Computed values

Compound  Space group  Case  Theory  Remark  Result  expt.
trigonal NaPSeTe  P3m1  -  PET-OMAD-S+D3(BJ) (machine-learned potential)  -  volume 29.4 Å³ per atom  -
tetragonal Ba2ZrSnO6  P4/mmm  at 6 GPa  PBE  -  static dielectric constant 25.5  -
cubic TiGeO4  F-43m  at 3 GPa  r2SCAN  -  calculated lowest direct band-gap energy E_dir 5.193 eV  -
brucite MgH2O2  P-3m1  +4.5% shear strain between [0001] and [1-100]  rev-vdW-DF2  doubtful  wavenumber of the lowest-lying optical phonon at the Brillouin zone centre (negative if imaginary) 209.5 cm-1  -
tetragonal Na6Mn2O5  P42/mnm  -  PBE+U  -  unit-cell edge length a 6.188 Å; unit cell dimension c 10.97 Å  -
tetragonal CrN  I4/mmm  +1.5% shear deformation between [110] and [001]  PBE  -  average nearest-neighbor distance 2.060 Å; smallest first-neighbour distance of nitrogen 2.060 Å; maximum first-shell N–neighbour separation r_max 2.073 Å  -
GaAl3PAs3  R3m  +2% biaxial strain in the (0001) plane  PBE  -  volume 23.6 Å³ per atom  -
GeSiO4  C2  -1% uniaxial strain along [001]  PBEsol  doubtful  reciprocal of the direction-averaged inverse hole effective mass 4.243 m_e  -
cubic Sr2CaMoO6  Fm-3m  at 2 GPa  HSE06  -  calculated lowest direct band-gap energy E_dir 3.522 eV  Sr2CaMoO6 (P21/c) at ambient pressure: band gap 2.7 eV (powder, diffuse reflectance)
cubic PbScO3  Pm-3m  -  PBEsol  doubtful  density of states within about 0.4 eV of the Fermi energy 0.807 states/eV per atom  -
rhombohedral Sn3PtS8  R-3m  (0001) in-plane biaxial strain of +1.6%, no out-of-plane cell relaxation  PBEsol  -  wavenumber of the lowest-lying optical phonon at the Brillouin zone centre (negative if imaginary) 65.29 cm-1  -
orthorhombic KLaZr2O6  Pmm2  -  r2SCAN  doubtful  effective mass of electrons 0.72 m_e  -
TiBi2AlO6  R3  -  PW91  -  calculated energy gap 0.00 eV  -
AgAlH4  I41/a  on the lattice of NaAlH4  PBEsol  -  average nearest-neighbor distance 1.780 Å; avg. NN distance at the Ag site (8 neighbors) 2.300 Å  -
WMoSSe3  P3m1  -  B3LYP  -  calculated energy gap 1.66 eV  -
monoclinic Cs4Rb2Fe2O5  C2/m  -  PBE+U  -  maximum spin magnetic moment on a single atom 3.650 μ_B  -